DFT results

Experiment gives AuIn2 (Fm-3m) a resistivity of 6.3 μΩ cm (273 K). When blue gold (AuIn2) is calculated with GGA-PBEsol, the resistivity ρ at 300 K is 7.8 micro-ohm cm.
We ran PET-OMAD-S (machine-learned potential) on CdZnS2 (P3m1) and found that its C44 is 20.17 GPa, its ν_H is 0.342, its aggregate compressional wave velocity V_P is 4.597 km/s, its isotropic aggregate V_S is 2.251 km/s and its Debye temperature derived from elastic moduli is 269.1 K.
Experimentally, PtS (P42/mmc) has a formation enthalpy of -20.18 kcal/mol, or -0.4375 eV/atom (298 K). When PtS (#131) is calculated with PET-MAD-S 1.6 (machine-learned potential), the E_form is -0.57 eV/atom.
When GeSiC2 (#115) is calculated with r²SCAN, the E_form is -0.02 eV/atom.
Measurements on KCl (Fm-3m) find a volume of 31.15 Å³/atom (diffraction). When KCl is calculated with LDA, the volume is 28.2 Å^3/atom.
Measurements on CaS (Fm-3m) find a volume of 23.03 Å³/atom (diffraction). We ran r²SCAN on rock-salt CaS and found that its volume is 23.2 Å^3/atom.
We ran GGA-PBEsol on Nb2CN (#187) (on the lattice of Zr2CN) and found that its e-ph resistivity at room temperature (I ∥ ab) is 66.72 micro-ohm cm, its c-axis electron-phonon resistivity at room temperature is 56.33 micro-ohm cm, its dimensionless electron–phonon coupling λ_el-ph is 0.863 and its electron mean free path λ (300 K) is 2.292 nm.
We ran GGA-PBE on RuCoGa2 (P4/mmm) and found that its density of states within about 0.2 eV of the Fermi energy is 0.611 states/eV per atom, its mean carrier speed at the Fermi energy is 3.484 10⁵ m/s, its VRH shear modulus G is 86.77 GPa, its VRH Young's modulus is 226.1 GPa, its C11 is 277.4 GPa and its C12 is 143.2 GPa.